DFT results

At the r2SCAN level, Cd3O2Cl2 (P2_1/c) shows a volume of 19 A^3/atom.
At the r2SCAN+rVV10 level, RhLiK2Cl6 (C2/m) shows a volume of 23 A^3/atom.
According to r2SCAN+rVV10, MgCsSbAs (I4/mmm) has a volume of 34 A^3/atom.
At the r2SCAN+rVV10 level, TlNi2As2 (I4/mmm) shows a volume of 19 A^3/atom.
At the r2SCAN level, HfCdLi2S4 (Pmn2_1) shows a volume of 23 A^3/atom.
As measured, LaTaO4 (Cmc21) has a volume of 13.61 Å³/atom (diffraction). At the HSE06 level, LaTaO4 (lanthanum tantalate) (P2_1/m) shows a volume of 14 A^3/atom.
At the r2SCAN level, SrCa2BN3 (P4/mmm) shows a volume of 16 A^3/atom.
According to r2SCAN, Tl10Cd2Cs3 (I4mm) has a volume of 36 A^3/atom.
According to r2SCAN, TcCoSb2O6 (R3) has a volume of 16 A^3/atom.
In experiments on PbNiSe2O6 (Cmc21), the volume is 14.40 Å³/atom (293 K, diffraction). At the r2SCAN+U level, PbNiSe2O6 (Cmc2_1) shows a volume of 15 A^3/atom.
At the r2SCAN level, OsCrCd2O6 (R3) shows a volume of 12 A^3/atom.
At the HSE06 level, ScLiRb2F6 (Fm-3m) shows a volume of 15 A^3/atom.
At the r2SCAN+U level, MoCuF4 (I4_1md) shows a volume of 14 A^3/atom.
According to r2SCAN, TaSCl (R3m) has a volume of 20 A^3/atom.
According to r2SCAN, Rh12Ce4Si (Im-3m) has a volume of 16 A^3/atom.
According to PBE, RbGd2F7 (Cmmm) has a volume of 19 A^3/atom.